Computed values

β-Mn2V2O7 [C2/m] (-0.8% biaxial strain in the (001) plane) was studied in HSE06 hybrid DFT, where its calculated electronic band gap equals 2.56 eV. As measured, unstrained Mn2V2O7 (beta, monoclinic thortveitite-like, C2/m) has a band gap of 1.75 eV (powder, UV-vis diffuse reflectance).
Ba3V2O8 [R-3m] was studied in DD-RSH-CAM, where its calculated electronic band gap equals 7.09 eV. In experiments on Ba3V2O8 (R-3m), the band gap is 3.57 eV (powder, UV-vis diffuse reflectance).
TaRh [R-3m] was studied in GGA-PBEsol, where its calculated electronic band gap equals 0.00 eV. Experimentally, TaRh (phase not stated) has a band gap of 0 eV (a metal, no gap).
Within DFT-LDA, Au3BiSe4 [No. 121] (in the unit cell of Ag3BiSe4) is found to have a calculated electronic band gap of 0.00 eV.
Within HSE12, Ru4Si6Y [No. 121] is found to have a calculated electronic band gap of 0.00 eV.
O5Ta2 [No. 55] ([100] axis strained by +2%, remaining dimensions unchanged) was studied in r2SCAN meta-GGA, where its calculated electronic band gap equals 3.47 eV. In experiments on O5Ta2 (phase not stated), the band gap is 4.0 eV (n-type).
Within HISS, CaGePt2Si [No. 129] is found to have a calculated electronic band gap of 0.00 eV.
Cl6CrMgRb [No. 149] (ferromagnetic (10-11) planes stacked antiferromagnetically) was studied in B3LYP, where its calculated electronic band gap equals 4.51 eV.
Within mBJ, cubic pyrochlore Ca2O7Ta2 (ε_biax = -2% in the (001) plane) is found to have a calculated electronic band gap of 3.20 eV.
Br5Cs2In [No. 123] (in the unit cell of Cs2InCl5) was studied in HSE06 hybrid DFT, where its calculated electronic band gap equals 2.87 eV.
Within HSEsol, Ga2Pd9Ta [No. 139] (I4/mmm ordered phase, 67% dissimilar pairs) is found to have a calculated electronic band gap of 0.00 eV.
Within optB88-vdW, Ni3CuIn2 [P3m1] is found to have a calculated electronic band gap of 0.00 eV.
Within DD-r2SCANH, CoNa5O2Se [No. 123] (remark: doubtful: the k-points may have missed a band edge, or a crossing of bands) is found to have a calculated electronic band gap of 3.27 eV.
Within HSE06 hybrid DFT, Pb4Se5S [C2/m] is found to have a calculated electronic band gap of 0.00 eV.
Zr4Rh4SbAs3 [P-43m] (-1.5% uniaxial strain along [001]) was studied in r2SCAN meta-GGA, where its calculated electronic band gap equals 1.28 eV.
Ge2W [No. 139] (ε_biax = +2.4% in the (001) plane) was studied in HSE06 hybrid DFT, where its calculated electronic band gap equals 0.00 eV.
Au2BCoMg [No. 123] (in the unit cell of MgCoCu2B) was studied in PBEsol+DMFT, where its calculated electronic band gap equals 0.00 eV.
F6NNbO2 [No. 12] (at p = 0.5 GPa) was studied in DD-RSH-CAM, where its calculated electronic band gap equals 10.09 eV.
HfIn2MgN4 [No. 10] was studied in HSE06 hybrid DFT, where its calculated electronic band gap equals 2.72 eV.
Within HSE06 hybrid DFT, NbO6VZn [No. 8] (-2% uniaxial deformation along [100]) is found to have a calculated electronic band gap of 3.98 eV.
Within GGA-PBEsol, Hg2PbTe4Zn [No. 115] is found to have a calculated electronic band gap of 0.16 eV.
Within r2SCAN meta-GGA, AgAlCd2Se4 [No. 8] ([100] axis strained by +3%, remaining dimensions unchanged) is found to have a calculated electronic band gap of 0.56 eV.
Cd2Mg2S5Zn [No. 1] (P1 ordered phase, 55% dissimilar pairs) was studied in sX-LDA, where its calculated electronic band gap equals 2.64 eV.
Within HSE06 hybrid DFT, STi [No. 187] (ε_biax = +1.6% in the (11-20) plane) is found to have a calculated electronic band gap of 0.00 eV.